First-principles data

Q: What does r2SCAN+rVV10 give for Li2Ti2WOF14 in Cc?
A: The compression modulus is 27 GPa.

Q: What does DFT (r2SCAN) give for NaBiCu2O4 in P4/nmm?
A: The magnetic moment is 0.0 Bohr magnetons per atom.

Q: What does DFT (r2SCAN) give for GdSF in P4/nmm?
A: The crystallographic density D_x is 6.86 g cm⁻³, the energy above the convex hull of competing phases is -38 meV/atom and the cohesive energy per atom is 5.93 eV per atom.
When it is measured, the density is 6.85 g/cm³ (tetragonal PbFCl type, X-ray density).

Q: What does DFT (r2SCAN) give for MoReC in P63mc?
A: The crystallographic density D_x is 13.68 g cm⁻³, the energy above the convex hull of competing phases is 119 meV/atom, the cohesive energy per atom is 6.92 eV per atom and the total density of states (TDOS) at E_F is 0.73 per eV per atom.

Task: estimate the DFT-PBE result for La2Os2CuBr in P-3m1.
Answer: formation energy from the elements -0.6 eV per atom

Q: What does DFT (r2SCAN) give for Fe4ZrN5 in I-4?
A: The mean atomic volume is 12 Å³/atom.

Task: estimate the DFT-PBE result for Ti6RhTe in Pm-3.
Answer: magnetic moment 0.0 Bohr magnetons per atom

Q: What does DFT (r2SCAN) give for ThTi2N4 in P21/m?
A: The mean atomic volume is 13 Å³/atom.

Q: What does HSEsol give for CsAgCdP4 in I-4m2?
A: The crystallographic density D_x is 4.85 g cm⁻³ and the energy above the convex hull of competing phases is 130 meV/atom.

Task: estimate the DFT (r2SCAN) result for Li7NbO6 in R3.
Answer: crystallographic density D_x 3.08 g cm⁻³, energy above the convex hull of competing phases 39 meV/atom and cohesive energy per atom 4.79 eV per atom

Task: estimate the DFT (r2SCAN) result for CaFe3O5 in Cmcm.
Answer: maximum spin polarization of the current over all directions 0.0 %, largest altermagnetic splitting between spin-up and spin-down bands 0.00 eV, avg. altermagnetic splitting ΔE_avg 0.000 eV and stabilization energy of the best altermagnetic state over the best non-altermagnetic state 2.2 meV per magnetic atom

Task: estimate the r2SCAN+U result for VOF2 in I41.
Answer: crystallographic density D_x 2.42 g cm⁻³
When VOF2 (phase not stated) is measured, the density is 3.396 g/cm³ (293 K, pycnometry).

Task: estimate the r2SCAN+U result for vanadium dioxide (VO2) in Pca21.
Answer: site magnetic moment (max.) 0.84 Bohr magnetons, saturation magnetic polarisation J_s 0.40 T and FM stabilisation energy against the most favourable competing order 11 meV per magnetic atom

Task: estimate the DFT (r2SCAN) result for EuSi2 in P-3m1.
Answer: mean atomic volume 21 Å³/atom
When EuSi2 (P6/mmm) is measured, the volume is 21.24 Å³/atom (diffraction).

Q: What does DFT (r2SCAN) give for ThOsAl2P in I4mm?
A: The mean atomic volume is 19 Å³/atom.

Task: estimate the DFT (r2SCAN) result for LiAsN2 in Pna21.
Answer: crystallographic density D_x 4.21 g cm⁻³, energy above the convex hull of competing phases 43 meV/atom and cohesive energy per atom 3.76 eV per atom

Task: estimate the hybrid DFT (HSE06) result for (H3O)AlF4 in C2/m.
Answer: theoretical min. direct gap 9.50 eV

Q: What does DFT (r2SCAN) give for titanium monotelluride (TiTe) in P63/mmc?
A: The crystallographic density D_x is 6.29 g cm⁻³, the energy above the convex hull of competing phases is 44 meV/atom, the cohesive energy per atom is 4.24 eV per atom and the total density of states (TDOS) at E_F is 0.48 per eV per atom.

Q: What does DFT (r2SCAN) give for KLi2As in Pmmn?
A: The crystallographic density D_x is 2.28 g cm⁻³, the energy above the convex hull of competing phases is -15 meV/atom and the cohesive energy per atom is 2.44 eV per atom.

Task: estimate the DFT (r2SCAN) result for Mn2Mo3O8 in P63mc.
Answer: formation energy from the elements -2.1 eV per atom

Task: estimate the DFT (r2SCAN) result for MgI2O8 in P-1.
Answer: crystallographic density D_x 4.98 g cm⁻³ and cohesive energy per atom 3.04 eV per atom

Task: estimate the r2SCAN+rVV10 result for CsKBiAs in P212121.
Answer: compression modulus 16 GPa

Q: What does r2SCAN+U+rVV10 give for Co3RhO4(OH)4 in Pmc21 (spin-restricted)?
A: The theoretical energy band gap is 0.6 eV.

Task: estimate the DFT-PBE result for Li4Mo3O8 in R3m.
Answer: crystallographic density D_x 5.12 g cm⁻³, energy above the convex hull of competing phases 24 meV/atom and cohesive energy per atom 5.39 eV per atom

Q: What does r2SCAN+rVV10 give for Ag2CuSbS3 in Cc?
A: The crystallographic density D_x is 5.65 g cm⁻³, the energy above the convex hull of competing phases is 44 meV/atom and the cohesive energy per atom is 3.42 eV per atom.

Q: What does DFT (r2SCAN) give for Ni4BeAs in P4/nmm (remark: the magnetic order is undecided)?
A: The magnetic moment is 0.0 Bohr magnetons per atom.

Task: estimate the DFT (r2SCAN) result for TlGdCuI5 in C2/c (remark: the magnetic order is undecided).
Answer: magnetic moment 0.9 Bohr magnetons per atom

Q: What does DFT (r2SCAN) give for alpha-lanthanum metaborate?
A: The crystallographic density D_x is 4.20 g cm⁻³ and the cohesive energy per atom is 6.93 eV per atom.
When it is measured, the density is 4.219 g/cm³ (single crystal, calculated from X-ray cell).

Task: estimate the r2SCAN+U result for TiVF6 in Fm-3m (remark: the magnetic order is undecided).
Answer: magnetic moment 0.4 Bohr magnetons per atom

Q: What does DFT-PBE give for beta-LuAlB4?
A: The elastic shear modulus is 151 GPa and the modulus of elasticity is 355 GPa.

Q: What does DFT (r2SCAN) give for CuFeO(PO4) in C2/c?
A: The theoretical min. direct gap is 1.30 eV.

Task: estimate the DFT (r2SCAN) result for tetragonal cobalt(II) selenide in P4/nmm.
Answer: magnetic moment 0.0 Bohr magnetons per atom